First-principles data

According to r2SCAN, ClCs2Cu4F11 (space group P2/c) has a cell volume per atom of 15.6 Å^3/atom. According to r2SCAN, AsLiO8Ta2 (space group P1) has a cell volume per atom of 13.4 Å^3/atom. According to r2SCAN+U, LiFeRuO4 (space group Imma) has an energy advantage of parallel spin alignment over the best alternative arrangement of 16 meV per magnetic atom. Measurements on Si (Fd-3m) find a volume of 20.02 Å³/atom (300 K, diffraction). According to r2SCAN, Si has a cell volume per atom of 20.1 Å^3/atom. Experimentally, CrO3 (Ama2) has an optical gap of 2.0 eV. According to r2SCAN+U, CrO3 (space group Ama2) (no spin) has a calculated band gap of 2.40 eV. At the r2SCAN+rVV10 level, Br6Cs2Hf (space group P6_3mc) shows a cell volume per atom of 34.5 Å^3/atom. At the r2SCAN level, CsSe (space group Immm) shows a cell volume per atom of 48.9 Å^3/atom. According to PBE, CoCuKS3 (space group Cmcm) has a net magnetization of 0.06 μ_B/atom. According to the Hubbard-I limit (on PBEsol, with multiplets scaled to measurement), Eu2SiSe4 (space group P21) has a f-ion valence in the Hubbard-I approximation of 2. At the DD-r2SCANH level, F5LiNa4 (space group I4/mmm) shows a calculated band gap of 13.11 eV. According to HSEsol, Ag2PdCl6 (space group Fm-3m) has a calculated band gap of 1.88 eV. At the r2SCAN+U level, Cl6LiNaV2 (space group R3) shows a calculated smallest direct band-gap energy E_g,dir of 3.44 eV. According to HSE06, MgMnO3 ilmenite has a calculated smallest direct band-gap energy E_g,dir of 4.31 eV and a calculated density of 4.41 g/cc. At the r2SCAN+rVV10 level, O3ScV (space group Pnma) shows an E_form of -3.28 eV/atom. According to a Pourbaix diagram (r2SCAN, with tabulated energies of ions and oxides), Ba2MoO6Ta (space group Fm-3m) (pH: 7) has an energy above the Pourbaix hull at pH = 7 and E = 1.23 V of 0.48 eV/atom, a fraction of non-O, non-H atoms dissolved or released as gas at pH 7 and 1.23 V of 73 % and a volume ratio of oxygen-containing solid products to the parent phase at pH 7 and 1.23 V of 0.4. At the r2SCAN level, rock-salt HNi shows a calculated density of 7.96 g/cc, a cohesive energy E_c of 3.50 eV/atom and an electronic DOS g(E_F) of 0.368 per eV per atom.